Ag₂CdSnSSe₃ (Cm) by r²SCAN+D3(BJ) → computed maximum bandgap in the neighbourhood of the Fermi energy 0.277 eV, computed electronic gap between occupied and empty levels 0.277 eV
TlBC₄N₄ (C2/c) by r2SCAN → computed maximum bandgap in the neighbourhood of the Fermi energy 5.375 eV, computed electronic gap between occupied and empty levels 5.375 eV
zinc-blende ZnS (F-43m), Ti_Zn, 1-in-16 replacement by r2SCAN → computed maximum bandgap in the neighbourhood of the Fermi energy 2.050 eV, computed electronic gap between occupied and empty levels 0.719 eV [expt.: undoped ZnS (sphalerite, F-43m): band gap 3.6 eV]
BaNiO₃ (P6₃mc), Cs_Ba, 1-in-6 replacement by PBEsol → computed maximum bandgap in the neighbourhood of the Fermi energy 1.054 eV, computed electronic gap between occupied and empty levels 0.000 eV
ScAu₃O₆ (P-1), Pt_Au (site 1 of 3), 1-in-9 replacement by B3LYP (remark: doubtful) → computed maximum bandgap in the neighbourhood of the Fermi energy 1.771 eV
Sr₂LaSbO₆ (P2₁/c), V_Sb[0], 40-site supercell by r²SCAN+rVV10 → computed maximum bandgap in the neighbourhood of the Fermi energy 2.842 eV, computed electronic gap between occupied and empty levels 0.000 eV
MgZn7S5Se3 (P3m1) by B1WC → computed maximum bandgap in the neighbourhood of the Fermi energy 2.582 eV, computed electronic gap between occupied and empty levels 2.582 eV
Al₁₁RhO₁₈ (P-1), long dopant–dopant distance by DD-RSH-CAM → computed maximum bandgap in the neighbourhood of the Fermi energy 7.632 eV, computed electronic gap between occupied and empty levels 7.632 eV
CuAu-ordered CuInS₂, Bi_In, 1-in-8 replacement by PBEsol → computed maximum bandgap in the neighbourhood of the Fermi energy 0.421 eV, computed electronic gap between occupied and empty levels 0.421 eV [expt.: undoped CuInS2 (chalcopyrite, I-42d): band gap 1.6 eV (single crystal, optical absorption)]
CuAlSeTe (I2₁2₁2₁), V_Te[0], 32-site supercell by revM06 → computed maximum bandgap in the neighbourhood of the Fermi energy 3.330 eV, computed electronic gap between occupied and empty levels 3.330 eV
PdAgO₂ (C2/m), V_O[0] (3-fold site), 24-site supercell by HSE06 → computed maximum bandgap in the neighbourhood of the Fermi energy 0.778 eV, computed electronic gap between occupied and empty levels 0.778 eV
calcite-type YbBO₃ by DSH (remark: 4f levels left out) → computed maximum bandgap in the neighbourhood of the Fermi energy 8.914 eV, computed electronic gap between occupied and empty levels 8.914 eV